| crystal | space group | method | remark | result | measured |
|---|---|---|---|---|---|
| Hf-Au compound HfAu | P4/nmm, no. 129 | PBE+D3 | - | lattice parameter a 3.474 Å; c 6.307 Å | a = 3.46 Å (TiCu type (B11)) |
| beryllium aluminum oxide BeAl₂O₄ | Pnma, no. 62 | r2SCAN0 | - | lattice parameter a 9.338 Å; cell parameter along the b axis 5.436 Å; c 4.395 Å | a = 9.396, b = 5.471, c = 4.424 Å (298 K, diffraction, on the paper's own axes) |
| CuBaSeF | P4/nmm, no. 129 | BLYP | - | lattice parameter a 4.343 Å; c 9.432 Å | a = 4.239, c = 9.122 Å |
| Fe2BP3O12 | P63/m | DFT (LDA) | - | lattice parameter a 7.953 Å; c 7.331 Å | a = 8.035, c = 7.416 Å (hexagonal, single crystal) |
| sodium titanium oxide Na₂Ti₆O₁₃ | C2/m, no. 12 | vdW-DF2 | - | lattice parameter a 15.419 Å; cell parameter along the b axis 3.776 Å; c 9.436 Å; β 98.83 degrees | - |
| barium iron fluoride BaFeF₄ | Cmc2₁, no. 36 | DFT (LDA) | - | lattice parameter a 4.140 Å; cell parameter along the b axis 14.442 Å; c 5.637 Å | a = 4.24 Å (on the paper's own axes) |
| RbBO₂ | R3̄c, no. 167 | HSEsol | - | lattice parameter a 13.060 Å; c 7.703 Å | a = 13.21, c = 7.78 Å |
| anosovite-type Ta₃N₅ | - | DFT (r2SCAN) | - | lattice parameter a 3.879 Å; cell parameter along the b axis 10.260 Å | a = 3.886, b = 10.212, c = 10.262 Å (diffraction, on the paper's own axes) |
| α-Sn₂Pd | - | AM05 | - | lattice parameter a 6.485 Å; c 24.364 Å | a = 6.492, c = 24.363 Å (tetragonal, powder XRD) |
| Ta₂K₃AsSe₁₁ | Cc, no. 9 | hybrid DFT (HSE06) | - | lattice parameter a 15.122 Å; cell parameter along the b axis 13.422 Å; c 10.080 Å; β 99.34 degrees | - |
| K2Mo3O10 | C2/c | DFT-PBE | - | lattice parameter a 14.359 Å; cell parameter along the b axis 8.399 Å; c 8.898 Å; β 98.69 degrees | - |
| NaBrO₃ | P2₁3, no. 198 | PBE+D3 | - | lattice parameter a 6.707 Å | a = 6.69 Å (NaClO3 type) |
| A15 Mo₃Si | Pm3̄n, no. 223 | optB88-vdW | - | lattice parameter a 4.913 Å | a = 4.89 Å (cubic) |
| Heusler TiCo₂Si | - | PBE0 | - | lattice parameter a 5.729 Å | a = 5.743 Å |
| LuNi | Pnma | HSEsol | - | lattice parameter a 6.745 Å; cell parameter along the b axis 4.063 Å; c 5.300 Å | - |
| Zn2Te3O8 | C2/c | r2SCAN+D3 | - | lattice parameter a 12.596 Å; cell parameter along the b axis 5.164 Å; c 11.717 Å; β 99.55 degrees | a = 12.673 Å (powder X-ray diffraction, on the paper's own axes) |
| cesium mercury iodide Cs₂Hg₃I₈ | Cm, no. 8 | r2SCAN-L | - | lattice parameter a 7.478 Å; cell parameter along the b axis 22.326 Å; c 7.888 Å; β 109.17 degrees | - |
| witherite (BaCO₃) | Pnma, no. 62 | MS2 | - | lattice parameter a 6.433 Å; cell parameter along the b axis 5.316 Å; c 8.936 Å | a = 6.428, b = 5.316, c = 8.892 Å (diffraction, on the paper's own axes) |
| YLF (YLiF₄) | - | hybrid DFT (HSE06) | - | lattice parameter a 5.178 Å; c 10.743 Å | a = 5.175, c = 10.74 Å (scheelite type) |
| fluorite-type Ga₂Au | - | r2SCAN+rVV10 | - | lattice parameter a 6.069 Å | a = 6.07 Å (fluorite type (C1)) |
| chalcocyanite (CuSO₄) | - | DFT (r2SCAN) | - | lattice parameter a 8.379 Å; cell parameter along the b axis 6.665 Å; c 4.879 Å | a = 8.409, b = 6.709, c = 4.833 Å (diffraction, on the paper's own axes) |
| CdK₃B₅O₁₀ | P2₁/c, no. 14 | revTPSS | it relaxed far from the starting structure | lattice parameter a 7.651 Å; cell parameter along the b axis 19.587 Å; c 8.495 Å; β 118.40 degrees | - |
| L21 FeCo₂Ge | - | BEEF-vdW | - | lattice parameter a 5.771 Å | a = 5.743 Å (powder X-ray diffraction) |
| fct PtFe | - | DFT (r2SCAN) | - | lattice parameter a 2.733 Å; c 3.725 Å | a = 2.722, c = 3.7 Å (diffraction) |
| wurtzite-stannite CdCu₂GeS₄ | - | optB86b-vdW | - | lattice parameter a 7.712 Å; cell parameter along the b axis 6.550 Å; c 6.311 Å | a = 7.705 Å (powder X-ray diffraction, on the paper's own axes) |
| magnesium sulfide MgS | F4̄3m, no. 216 | revPBE | - | lattice parameter a 5.743 Å | a = 5.62 Å (zincblende) |
| chromium antimonide CrSb₂ | Pnnm, no. 58 | SCAN | - | lattice parameter a 6.034 Å; cell parameter along the b axis 6.902 Å; c 3.305 Å | a = 6.028, b = 6.874, c = 3.272 Å (powder, on the paper's own axes) |
| rubidium copper zirconium sulfide RbCuZrS₃ | Cmcm, no. 63 | DFT-PBEsol | - | lattice parameter a 3.721 Å; cell parameter along the b axis 14.576 Å; c 9.698 Å | a = 3.76 Å (single crystal, 293 K, single-crystal X-ray diffraction, on the paper's own axes) |
| kyawthuite (BiSbO₄) | - | optB88-vdW | - | lattice parameter a 12.105 Å; cell parameter along the b axis 4.986 Å; c 5.538 Å; β 106.07 degrees | b = 4.889 Å (powder XRD, on the paper's own axes) |
| CuLaOS | P4/nmm, no. 129 | optB86b-vdW | - | lattice parameter a 3.971 Å; c 8.432 Å | a = 3.993, c = 8.553 Å (ZrCuSiAs type) |
| Eu3S4 | I-43d | hybrid DFT (HSE06) | - | lattice parameter a 8.566 Å | a = 8.314 Å (diffraction) |
| spinel Sn3N4 | Fd-3m | OFR2 | - | lattice parameter a 9.048 Å | a = 9.033 Å (powder X-ray diffraction) |